DFT results

## In3PAs2 (space group I-4m2), +3% biaxial strain in the (001) plane, other dimensions held
SevenNet-l3i5 (machine-learned potential) results
energy relative to the unstrained structure: 16.64 meV atom⁻¹
average in-plane normal stress (+ tensile, − compressive): 2.915 GPa

## AgCuCo2F6 (space group P21/m)
PBE+U results
heat of formation: -1.85 eV atom⁻¹

## Ga5PAs4 (space group I-4m2)
GGA-PBEsol results
atomic volume: 22.1 Å^3/atom

## CaLa2HfZn4 (space group R-3m)
MACE-MPA-0 (machine-learned potential) results
frequency of the lowest Γ-point optical mode (negative values denote imaginary frequencies): 50.78 cm⁻¹

## PtPd3Ge2Si2 (space group Pm), at 6 GPa
PET-OMAD-S (machine-learned potential) results
atomic volume: 14.7 Å^3/atom

## AuNi2SbO4 (space group P2/m)
RPBE results
heat of formation: -0.40 eV atom⁻¹

## Co2PtRh (space group Cmmm)
LDA results
magnetic moment per atom: 1.06 μB per atom

## niobium, -1% biaxial strain in the (001) plane
GGA-PBE results
atomic volume: 18.0 Å^3/atom
measured: unstrained Nb (Im-3m): volume 18.56 Å³/atom (diffraction)

## HgAlInS2Se2 (space group C2)
GGA-PBE results
cell length a: 8.043 angstrom
lattice parameter b: 11.30 angstrom
unit cell dimension c: 5.713 angstrom
mass per unit volume: 5.011 g/cc
mean NN distance: 2.408 angstrom
angle between the a and c axes of the conventional cell: 133.9 degrees

## HfVO4 (space group P-4m2)
WC results
highest spin magnetic moment among all atomic sites: 1.017 μ_B

## Al4Se3S (space group P3m1)
PBE+D3(BJ) results
remark: without LO-TO splitting
highest optical phonon frequency at Γ: 471 cm⁻¹

## CaH12O6Cl2 (space group P321)
LAK results
computed Eg: 5.60 eV

## baddeleyite-type titanium dioxide
GGA-PBE results
mass per unit volume: 4.434 g/cc
mean NN distance: 1.917 angstrom
cell length a: 4.856 angstrom
lattice parameter b: 4.910 angstrom
unit cell dimension c: 5.097 angstrom
angle between the a and c axes of the conventional cell: 100.2 degrees
measured: density 4.72 g/cm³ (akaogiite)

## ordered In1.5Al0.5O3 (space group R3), +1.8% shear strain between [1-100] and [0001]
GGA-PBEsol results
average electron effective mass: 0.18 m0

## ordered Si3.5Ge0.5C3 (space group Cm)
GFN1-xTB (tight binding) results
remark: without LO-TO splitting
highest optical phonon frequency at Γ: 826 cm⁻¹

## TaSiC2 (space group P3m1), +1.5% biaxial strain in the (0001) plane
GGA-PBE results
DOS within ~0.2 eV of EF: 0.487 states/eV per atom
avg. Fermi velocity vF: 3.346 10⁵ m/s
energy relative to the unstrained structure: 6.294 meV atom⁻¹
average in-plane normal stress (+ tensile, − compressive): 5.819 GPa